Simulation summary

With DFT (r2SCAN), we obtain for Ba3Au4Zn2Al2 (space group P-3m1, trigonal) a field gradient Vzz (Zn) of 8.72 ×10²¹ V/m², a field gradient's asymmetry (Zn) of 0.00, a quadrupole coupling size (Zn) of 25.7 MHz, a highest NQR line (Zn) of 7.72 MHz, a field gradient Vzz (Al) of -0.35 ×10²¹ V/m² and a field gradient's asymmetry (Al) of 0.00. Calculations on Y8CS3 (space group R-3m, rhombohedral) with r²SCAN+rVV10 yield an elastic constant (C11) of 126 GPa, an elastic constant (C12) of 34.4 GPa, an elastic constant (C13) of 33.1 GPa, an elastic constant (C33) of 119 GPa, an elastic constant (C44) of 19.6 GPa and an elastic constant (C14) of 5.1 GPa. With r²SCAN+rVV10, we obtain for C16H22F4I2N2 (space group P-1, triclinic) a mean Bader charge (C) of 0.22 e, a mean Bader charge (H) of 0.04 e, a mean Bader charge (N) of -1.10 e, a mean Bader charge (I) of 0.28 e and a mean Bader charge (F) of -0.69 e. With hybrid DFT (HSE06), we obtain for BaP5 (space group P21/m, monoclinic) a computed band gap of 0.00 eV. Calculations on K2MnI2Cl2 (space group C2/m, monoclinic) with r²SCAN+U+rVV10 yield a mean spins with what they induce (Mn) of 5 μB. When Ca3WO6 (P21/c) is measured, the band gap is 3.6 eV (powder, diffuse reflectance). Calculations on Ca3WO6 (space group R-3, rhombohedral) with GW (G0W0@r²SCAN) yield a computed band gap of 5.58 eV. Calculations on ordered Cs0.5Rb0.5Se0.5S0.5 (space group P3m1, trigonal) with r²SCAN+rVV10 yield a hole mass (in the ab plane) of 8.9 m_e and a hole mass (along c) of 0.96 m_e. Calculations on Ce3TaO6Br3 (space group P63/m, hexagonal) with r²SCAN+U yield a states at the Fermi level of 1.07 per eV per atom. Calculations on Zr3Zn2Al4 (space group C2/m, monoclinic) with DFT (r2SCAN) yield a reflectance (450 nm) of 44 %, a reflectance (550 nm) of 47 %, a reflectance (633 nm) of 49 % and a reflectance (650 nm) of 50 %. With r²SCAN+rVV10, we obtain for C14H18CuN4O14 (space group P-1, triclinic) a magnetic moment of 0.02 μB/atom. With DFT (r2SCAN), we obtain for MgIn8Ga6 (space group R-3, rhombohedral) a states at the Fermi level per eV per atom of its element (In 5s) of 0.065, a states at the Fermi level per eV per atom of its element (In 5p) of 0.29, a states at the Fermi level per eV per atom of its element (Ga 4s) of 0.061 and a states at the Fermi level per eV per atom of its element (Ga 4p) of 0.46. With DFT (r2SCAN), we obtain for Sn-119 Moessbauer spectrometry of Sr2Pd4SnAs3 (space group P-4m2, tetragonal) an isomer shift against CaSnO3 or SnO2 (Sn) of 2.10 mm/s, a quadrupole splitting (Sn) of 1.63 mm/s, a field gradient Vzz (Sn) of -19.7 ×10²¹ V/m² and a field gradient's asymmetry (Sn) of 0.00. Calculations on SrPd2Au4 (space group I4/mmm, tetragonal) with DFT (r2SCAN) yield a states at Fermi level with spin-orbit coupling of 0.33 per eV per atom. With DFT (r2SCAN), we obtain for B-type Ho2Si2O7 an elastic constant (C24) of -5.2 GPa, an elastic constant (C25) of 8.2 GPa, an elastic constant (C26) of 2.5 GPa, an elastic constant (C34) of -3.3 GPa, an elastic constant (C35) of 13.3 GPa and an elastic constant (C36) of 1.4 GPa. With r²SCAN+rVV10, we obtain for C14H13NO7 (space group P21, monoclinic) an electron mass (along b) of 5.0 m_e and an electron mass (at 4° from a) of 27 m_e. Calculations on Pt5CdAs (space group P4/mmm, tetragonal) with DFT (r2SCAN) yield a unscreened plasma energy of free electrons of 4.46 eV, a lowest plasmon of 20.51 eV, a plasmonic quality −ε1/ε2 at 633 nm of 0.24, a sunlight absorbed by an opaque piece of 36 %, a daylight through a 10 nm film of 15 % and a width of hyperbolic range of 0.00 eV. Calculations on LaZn2Sb2 (space group P-3m1, trigonal) with r²SCAN+rVV10 yield a unscreened plasma energy of free electrons of 3.72 eV, a least unscreened plasma energy over polarisations of 1.24 eV, a lowest plasmon of 13.86 eV, a sunlight absorbed by an opaque piece of 53 %, a daylight through a 10 nm film of 27 % and a width of hyperbolic range of 0.35 eV. Calculations on Ca6Mg5Zn (space group Cmmm) with DFT (r2SCAN) yield a reflectance (450 nm) of 57 %, a reflectance (550 nm) of 63 %, a reflectance (633 nm) of 58 % and a reflectance (650 nm) of 58 %. With DFT (r2SCAN), we obtain for Ca3YMg4 (space group P4/mmm) an absorption of a small sphere in water (400 to 700 nm) of 29 μm²/μm³ and an absorption of a small sphere in water (700 to 1350 nm) of 8.1 μm²/μm³. Calculations on Sc2PdIn8 (space group P4/mmm, tetragonal) with DFT (r2SCAN) yield a formation energy of -0.42 eV/atom. Calculations on TiRh5Si (space group P4/mmm, tetragonal) with DFT (r2SCAN) yield a mean Bader charge (Ti) of 1.56 e, a mean Bader charge (Rh) of -0.51 e and a mean Bader charge (Si) of 0.98 e. With hybrid DFT (HSE06), we obtain for C8H8Cu2Mo4N4O13 (space group P-1, triclinic) a computed least direct gap of 1.86 eV and a computed band gap with spin-orbit coupling of 1.85 eV. With DFT (r2SCAN), we obtain for Sn-119 Moessbauer spectrometry of YNiPdSn (space group F-43m, cubic) an isomer shift against CaSnO3 or SnO2 (Sn) of 1.50 mm/s and a quadrupole splitting (Sn) of 0.00 mm/s. Calculations on ZrWGe (space group Pnma) with DFT (r2SCAN) yield a plasma frequency of 3.21 eV, a rms Fermi velocity of 4.38 ×10⁵ m/s, a resistivity times mean free path of 22.1 ×10⁻¹⁶ Ω m², a lowest plasma frequency of 2.71 eV, a highest plasma frequency of 3.67 eV and a resistivity times mean free path along best axis of 17.0 ×10⁻¹⁶ Ω m².